Computed values

* CaYIr (F-43m), (110) surface, 7.1 Å film: HSE06 (remark: doubtful: the gap is so narrow that the bands may be crossed or inverted) theoretical band gap 0.1 eV
* Sc4Zn3Si (R-3m): HSE06 theoretical band gap 0.0 eV
* monoclinic Mg2CdSe3(010) slab (#9), 12.7 Å film: HSE06 theoretical band gap 3.1 eV
* triclinic Be2SnPbPAs3 (#1): HSE06 theoretical band gap 0.6 eV
* orthorhombic Co4Pt3Ni(010) slab (#71), 9.3 Å film: HSE06 theoretical band gap 0.0 eV
* TaNb3Ni4Pt4 (Pmm2): optB88-vdW theoretical band gap 0.0 eV
* orthorhombic K2PtSb2(100) slab (#63), 6.9 Å film: HSE06 (remark: doubtful: the cells may differ in a second way, such as a distortion that only some of them made, so their differences needn't come from the stated change) theoretical band gap 1.6 eV
* hexagonal Ba2Au6Ge3 (#189): HSE06 theoretical band gap 0.0 eV
* tetragonal Pt3Ga(101) slab (#140), 6.7 Å film: r2SCAN+SOC theoretical band gap 0.0 eV
* TiVWMn (F-43m), (110) surface, 8.5 Å film: HSE06 theoretical band gap 0.0 eV
* B8 BaO: LDA theoretical band gap 2.4 eV; vs measured: BaO (Fm-3m): band gap 3.8 eV
* ZnSnO3 (Pnc2): HISS theoretical band gap 3.8 eV; vs measured: ZnSnO3 (R-3): optical gap 3.7 eV (at an unstated temperature, by optical absorption)
* HfPt2Au, (110)-oriented slab, about 12 Å thick: LDA theoretical band gap 0.0 eV
* PdPtGe (P63mc), (10-10) surface, 3.5 Å film: r2SCAN+SOC theoretical band gap 0.0 eV
* rhombohedral SrIrNiZn(11-20) slab (#160), 4.2 Å film: r2SCAN theoretical band gap 0.0 eV
* monoclinic Sr3In2As4(110) slab (#12), 12.1 Å film: HSE12s theoretical band gap 1.4 eV
* orthorhombic perovskite KNbO3: HSEsol theoretical band gap 3.5 eV
* trigonal Zr3VIn2C2(11-20) slab (#156), 6.5 Å film: r2SCAN theoretical band gap 0.0 eV
* CoCuCrS4 (P222): HSE06 (remark: doubtful) theoretical band gap 0.2 eV
* HfMo2Ti2S5Se5 (Cm): HSE06 theoretical band gap 0.0 eV
* triclinic RbSb2Se4(001) slab (#2), 9.3 Å film: HSE06 theoretical band gap 2.4 eV
* tetragonal Cs2NbSeCl5(100) slab (#107), 3.6 Å film: HSE06 theoretical band gap 3.0 eV
* double perovskite LiLa2NbO6: PBEsol theoretical band gap 3.5 eV
* orthorhombic ZnGaSnSb3(100) slab (#44), 8.8 Å film: HSE06 theoretical band gap 0.0 eV
* tetragonal YScAgCu(110) slab (#99), 7.2 Å film: HSEsol theoretical band gap 0.0 eV
* hexagonal ordered Hf0.5Zr0.5B2(11-20) slab (#191), 9.4 Å film: BEEF-vdW theoretical band gap 0.0 eV
* LaZn5Ga2 (Immm): HSE06 theoretical band gap 0.0 eV
* LaPdSb2, (100)-oriented slab, about 9 Å thick, with Sn for the outermost Sb: HSE06 theoretical band gap 0.0 eV
* orthorhombic PuNiC2 (#38): HSE03 theoretical band gap 0.0 eV
* Ba2CaB2Se3S3 (P1): M08-SO theoretical band gap 4.6 eV
* monoclinic AgGaSe2O8 (#12): HSE06 theoretical band gap 3.3 eV
* tetragonal Pt3Cu2(110) slab (#83), 8.6 Å film: HSE06 theoretical band gap 0.0 eV